First-principles data

| Crystal | Symmetry | System | Method | Remark | Result | observed |
|---|---|---|---|---|---|---|
| Cu2InScO4 | P-3m1 | - | PBE+U+D3(BJ) | - | me* 0.40 m_0 | - |
| high quartz (SiO2) | - | biaxial ε∥ = -1.6%, (0001) plane | r²SCAN | - | strain component in the direction normal to (0001) 1.871 % | - |
| MgZnO2 | P-3m1 | uniaxial [11-20] strain of -1.2% | GGA-PBEsol | - | calculated energy band gap 1.9 eV | MgZnO2 (alloy, P63mc): band gap 4.5 eV (film) |
| cubic perovskite BaZrO3 | - | biaxial ε∥ = +1%, (111) plane | GGA-PBE | - | strain energy per atom 2.585 meV per atom; average of the two in-plane principal stresses (tension taken as positive) 2.859 GPa | - |
| YAu2Tl | Fm-3m | P = 1.5 GPa | GGA-PBEsol | without LO-TO splitting | highest-frequency Γ mode without LO–TO splitting 137 cm^-1 | - |
| RbBe2BO3F2 | R32 | uniaxial [0001] strain of -3% | mBJ | - | directionally averaged hole effective mass (harmonic mean) 3.723 m_0 | - |
| InGaS2 | P-6m2 | - | PBE+D4 | without LO-TO splitting | highest-frequency Γ mode without LO–TO splitting 329 cm^-1 | - |
| ScVH2 | Pmmm | cell parameters taken from ScNbH2 | GGA-PBE | - | DOS within ~0.2 eV of EF 0.624 states/eV per atom | - |
| Na4Mg2SeS3 | P1 | - | SevenNet-l3i5 (machine-learned potential) | - | transverse acoustic velocity vT in polycrystalline form 2.418 km/s; Debye temperature from elastic wave velocities 270.6 K | - |
| ZrMoC2 | P4/mmm | uniaxial [001] strain of +0.75% | GGA-PBEsol | - | unit-cell edge length a 3.179 angstrom; length of lattice vector c 4.494 angstrom; calculated density 7.721 g/cc; mean NN distance 2.247 angstrom; shortest C–X distance (X in the first shell) 2.247 angstrom; distance from carbon to the furthest atom in its first coordination sphere 2.248 angstrom | - |
| Sr4As2O | I4/mmm | - | GGA-PBE | - | calculated energy band gap 1.2 eV | - |
| LaAgOS | P3m1 | - | GGA-PBEsol | - | unit-cell edge length a 4.133 angstrom; length of lattice vector c 5.781 angstrom; calculated density 5.726 g/cc; mean NN distance 2.392 angstrom; shortest La–X distance (X in the first shell) 2.386 angstrom; distance from lanthanum to the furthest atom in its first coordination sphere 2.386 angstrom | LaAgOS (P4/nmm): density 6.3 g/cm³ (directly measured, not from X-ray cell, measured density) |
| La2In | P63/mmc | biaxial ε∥ = +1%, (0001) plane | GGA-PBEsol | - | DOS within ~0.2 eV of EF 1.545 states/eV per atom; strain energy per atom 1.851 meV per atom; average of the two in-plane principal stresses (tension taken as positive) 0.967 GPa | - |
| MnTiO3-I | - | - | HSE | - | magnetic moment 1.0 μ_B/atom | - |
| HfTi5N6 | C2/m | uniaxial [100] strain of +1.6% | MACE-MPA-0 (machine-learned potential) | - | strain energy per atom 3.007 meV per atom; stress along the uniaxial loading direction (positive for tension) 5.954 GPa | - |
| GeSiC2 | P3m1 | biaxial ε∥ = -1%, (0001) plane | GFN1-xTB (tight binding) | - | calculated Eg (direct) 3.394 eV | - |
| Sc2InAlO6 | R3 | biaxial ε∥ = -1%, (0001) plane | GGA-PBEsol | - | strain energy per atom 2.975 meV per atom; average of the two in-plane principal stresses (tension taken as positive) -4.105 GPa | - |
| CdZn3S2Se2 | P3m1 | -2.4% biaxial strain in the (0001) plane | GGA-PBE | - | strain component in the direction normal to (0001) 1.517 % | - |
| InScO3 | R3m | - | GGA-PBEsol | - | εs 16 | - |
| LuGaO3 | P3m1 | (0001)-plane biaxial strain: -3.6%, cell clamped out of plane | GGA-PBE | - | calculated energy band gap 1.5 eV | - |
| Pb2HfZrO6 | R3m | +1% uniaxial strain along [11-20], other dimensions held | GGA-PBEsol | doubtful | me* 0.35 m_0 | - |
| HfC | P63/mmc | - | GGA-PBE | - | calculated density 11.92 g/cc; mean NN distance 2.371 angstrom; unit-cell edge length a 3.263 angstrom; length of lattice vector c 5.759 angstrom; average distance from the C site to its 6 nearest neighbors 2.371 angstrom | HfC (fcc, Fm-3m): density 12.3 g/cm³ |
| Pb7S4Se3 | R3m | - | RPBE | - | mean atomic volume 29 Å³ per atom | - |
| KYCr2O6 | P-6m2 | - | MACE-MPA-0 (machine-learned potential) | without LO-TO splitting | highest-frequency Γ mode without LO–TO splitting 699 cm^-1 | - |